CCoFO$_{3}$ (space group C2/c, #15) | r²SCAN+U+rVV10 | E$_{form}$: -1.40 eV per atom
CuO$_{3}$Y (space group Pnma, #62) | SCAN | E$_{form}$: -2.31 eV per atom
YZn4Ge2 (space group Pbam) | r2SCAN meta-GGA | E$_{form}$: -0.20 eV per atom
ScSnSbS5 (space group C2/m) | r²SCAN+rVV10 | E$_{form}$: -0.94 eV per atom
Ga$_{2}$LaP$_{3}$ (space group Imm2, #44) | r²SCAN+rVV10 | E$_{form}$: -0.78 eV per atom
CoGaNbS$_{4}$ (space group Pnnm, #58) | r²SCAN+rVV10 | E$_{form}$: -0.91 eV per atom
AlWO4 (space group C2/m) | r2SCAN meta-GGA | E$_{form}$: -2.71 eV per atom
Co$_{2}$FeNi (space group P$\bar{3}$m1, #164) | r2SCAN meta-GGA | E$_{form}$: -0.04 eV per atom
GaAl3Te6 (space group Pnma), no spin | r²SCAN+rVV10 | E$_{form}$: -0.45 eV per atom
FeO$_{5}$RuSc (space group C2/m, #12) | r²SCAN+U | E$_{form}$: -2.20 eV per atom
Ag2Se (space group C2/m), no spin | HSE06 hybrid DFT | E$_{form}$: -0.18 eV per atom [lab value: Ag2Se (P212121): formation enthalpy -42.8 kJ/mol (at 298 K, by solid-state galvanic cell measurements)]
Co$_{2}$MgY (space group Pmma, #51) | DFT (PBEsol) | E$_{form}$: -0.11 eV per atom
Be$_{2}$GaMnNi$_{4}$ (space group P4/mmm, #123) | r2SCAN meta-GGA | E$_{form}$: -0.37 eV per atom
Mn$_{4}$NiSi$_{5}$ (space group P2$_{1}$2$_{1}$2$_{1}$, #19) | r2SCAN meta-GGA | E$_{form}$: -0.34 eV per atom
CaF$_{11}$In$_{4}$Na$_{15}$O$_{9}$ (space group Pm, #6) | r2SCAN meta-GGA | E$_{form}$: -2.54 eV per atom
Ba3B2 (space group I4/mmm) | r2SCAN meta-GGA | E$_{form}$: -0.08 eV per atom
Ag$_{3}$BaGaSe$_{4}$ (space group C2/m, #12) | r2SCAN meta-GGA | E$_{form}$: -0.81 eV per atom
Ba$_{3}$N$_{4}$Sn$_{3}$ (space group C2, #5) | r2SCAN meta-GGA | E$_{form}$: -0.57 eV per atom
CrIn$_{2}$Te$_{6}$ (space group P2$_{1}$/c, #14) | r²SCAN+rVV10 | E$_{form}$: -0.32 eV per atom
Al$_{4}$B$_{8}$Mn$_{8}$O$_{24}$PoS (space group P$\bar{4}$2m, #111) | r²SCAN+U | E$_{form}$: -2.51 eV per atom
BeP$_{2}$Zn (space group Cmcm, #63) | r2SCAN meta-GGA | E$_{form}$: -0.27 eV per atom
AgFeO$_{4}$Se (space group Pca2$_{1}$, #29) | r²SCAN+U+rVV10 | E$_{form}$: -0.99 eV per atom
AlH$_{4}$NNa$_{4}$ (space group P4/mmm, #123) | r²SCAN+rVV10 | E$_{form}$: -0.26 eV per atom
GaGeTi$_{6}$ (space group Fm$\bar{3}$m, #225) | r2SCAN meta-GGA | E$_{form}$: -0.37 eV per atom
BeNi (space group P2$_{1}$3, #198) | r2SCAN meta-GGA | E$_{form}$: -0.29 eV per atom
GeO$_{8}$V$_{4}$ (space group F$\bar{4}$3m, #216) | r2SCAN meta-GGA | E$_{form}$: -2.35 eV per atom
AlS$_{3}$Sr$_{2}$ (space group P$\bar{3}$1m, #162) | r2SCAN meta-GGA | E$_{form}$: -1.92 eV per atom
Nb2FeCo (space group Cm) | r2SCAN meta-GGA | E$_{form}$: -0.06 eV per atom
Ba$_{3}$N$_{4}$Zn$_{3}$ (space group P$\bar{6}$2m, #189) | r2SCAN meta-GGA | E$_{form}$: -0.23 eV per atom
Co$_{3}$MnSe$_{4}$ (space group P2/m, #10) | r²SCAN+rVV10 | E$_{form}$: -0.38 eV per atom
Al$_{2}$O$_{6}$Ru (space group P4$_{2}$/mnm, #136) | r²SCAN+U | E$_{form}$: -2.17 eV per atom
CoCuO$_{2}$Rb (space group P$\bar{4}$2$_{1}$m, #113) | r²SCAN+U | E$_{form}$: -1.01 eV per atom